Simulation summary

With RPA@r2SCAN, we obtain for hexagonal close-packed V an E − E_bcc of 241.6 meV per atom.
Calculations on B2S3 (space group Cmc21, No. 36) (+1% [100] uniaxial strain, lateral dimensions fixed) with r2SCAN+D3(BJ) yield a total (electronic + ionic) dielectric constant of 8.0.
Calculations on CaMg3As2N6 (space group P1, No. 1) with PET-OMat-S (machine-learned potential) yield a V/N of 13.1 Å³ per atom.
With sX-LDA, we obtain for β-GaS a V/N of 21.2 Å³ per atom. Experiment gives it a volume of 21.57 Å³/atom (diffraction).
Calculations on AlBP2 (space group R3m) (at 6 GPa) with HSE06 yield a computed energy gap of 1.06 eV.
With HSE06, we obtain for Ba2CuAu (space group P63/mmc) a N(E) within ~0.2 eV of EF of 0.502 states/eV per atom.
With HSE06, we obtain for chalcostibite CuSbS2 (+3.6% [100] uniaxial strain, lateral dimensions fixed) a lowest zone-center optical phonon frequency (negative if imaginary) of 36.90 1/cm.
With PBEsol, we obtain for Ba3In2O5Se (space group P4/mmm) a V/N of 18.5 Å³ per atom.
Calculations on La4N2Te3 (space group C2/c, No. 15) (constrained to the La4N2Se3 lattice) with HSE06 yield a computed energy gap of 1.61 eV.
Calculations on BaB2C2 (space group I4/mcm) with PBEsol+D3(BJ) yield a formation enthalpy of -0.26 eV per atom.
With PET-MAD-S 1.6+D3(BJ) (machine-learned potential), we obtain for CsRbAuI (space group F-43m, No. 216) (remark: without LO-TO splitting) a highest Γ-point phonon frequency of 77 1/cm.
With N12, we obtain for Hf3TiIn (space group Imm2, No. 44) (uniaxial strain ε = +1% along [100]) a V/N of 20.6 Å³ per atom.
With HSE06, we obtain for Sr5SSe4 (space group I4/mmm, No. 139) (3 GPa) a computed energy gap of 2.99 eV.
With r2SCAN, we obtain for RbAg2AuS2 (space group C2/m, No. 12) (remark: without LO-TO splitting) a highest Γ-point phonon frequency of 347 1/cm.
With r2SCAN, we obtain for Ti3Zn6Si2Ge (space group C2/m, No. 12) a mean interatomic distance between silicon and its 12 nearest neighbouring atoms of 2.717 Å and a mean interatomic distance between germanium and its 12 nearest neighbouring atoms of 2.732 Å.
Calculations on Mg3ZnSTe3 (space group R3m, No. 160) with HSE06 yield a computed energy gap of 2.47 eV.
With MACE-MPA-0 (machine-learned potential), we obtain for LaNiRuSi2 (space group I-4m2, No. 119) (constrained to the LaNiRuGe2 lattice) a lowest zone-center optical phonon frequency (negative if imaginary) of 96.73 1/cm.
Calculations on orthorhombic AgCNS with PBEsol yield a V/N of 19.8 Å³ per atom. In experiments on it, the volume is 20.16 Å³/atom (diffraction).
Calculations on NaCuHgSnSe4 (space group I-4, No. 82) (+1.2% (110) biaxial strain) with r2SCAN yield a unit cell dimension c of 12.88 Å, a density of 5.391 g/cm^3, a mean nearest-neighbor separation of 2.537 Å, a shortest center-to-vertex distance in the Hg coordination polyhedron of 2.711 Å, a maximum first-shell bond length around mercury of 2.715 Å and a lattice strain Δd/d0 of the (110) planes of -1.008 %.
With HSE06, we obtain for NiAl4Ga (space group P4/mmm, No. 123) a formation enthalpy of -0.29 eV per atom.
With PBEsol, we obtain for SrIrNiP2 (space group I-4m2, No. 119) a N(E) within ~0.2 eV of EF of 0.775 states/eV per atom, an elastic stiffness c11 of 171.0 GPa, an elastic stiffness c12 of 49.28 GPa, an elastic stiffness c13 of 68.75 GPa, an elastic stiffness c33 of 96.55 GPa and an elastic stiffness c44 of 26.08 GPa.
Calculations on ZrPdIn2 (space group P4/mmm, No. 123) with rev-vdW-DF2 yield a formation enthalpy of -0.43 eV per atom.
Calculations on NbCoPd (space group Imm2, No. 44) with AM05 yield a N(E) within ~0.4 eV of EF of 0.916 states/eV per atom.
With PBEsol, we obtain for Mg2SiO4 (space group P-3m1) (remark: without LO-TO splitting) a highest Γ-point phonon frequency of 962 1/cm. When Mg2SiO4 (Fd-3m) is measured, the highest zone-centre phonon is 834 cm⁻¹ (Raman).
With LDA, we obtain for Ga2Se2Te (space group I41md, No. 109) (-4.5% (110) biaxial strain) a computed energy gap of 1.26 eV.
With LDA, we obtain for IrNiCu2 (space group P4mm, No. 99) a N(E) within ~0.2 eV of EF of 1.001 states/eV per atom and a mean carrier speed at the Fermi energy of 2.901 10⁵ m/s.
With rVV10, we obtain for ZrHf2SSe5 (space group P3m1, No. 156) a B0 of 36 GPa.
With MACE-MPA-0 (machine-learned potential), we obtain for MnFe2In3 (space group Cmmm, No. 65) an isotropic shear modulus μ (Hill approximation) of 38.88 GPa, a Young's modulus (Voigt–Reuss–Hill average) of 100.4 GPa, a Γ-point frequency of the computational cell's topmost phonon branch of 198.8 1/cm, an isotropic Poisson ratio (VRH) of 0.291, a polycrystalline longitudinal sound velocity of 3.977 km/s and a polycrystalline transverse sound velocity of 2.158 km/s.
Calculations on cubic diamond (C) with r2SCAN yield a unit-cell parameter a of 3.560 Å, a density of 3.536 g/cm^3, a mean nearest-neighbor separation of 1.542 Å, a shortest center-to-vertex distance in the C coordination polyhedron of 1.542 Å and a maximum first-shell bond length around carbon of 1.542 Å. In experiments on it, a = 3.567 Å (diamond, 300 K) and the density is 3.5 g/cm³ (diamond, 300 K).
With HSE06, we obtain for Mg3Pt4Zn (space group I4/mmm) a formation enthalpy of -0.93 eV per atom.
With r2SCAN+D3(BJ), we obtain for OCl2 (space group I41/amd, No. 141) a computed minimum direct band gap of 1.429 eV.
With PET-MAD-S 1.6+D3(BJ) (machine-learned potential), we obtain for ScHAt2 (space group P63/mmc) (on the lattice of YHAt2) a lowest zone-center optical phonon frequency (negative if imaginary) of 10.82 1/cm.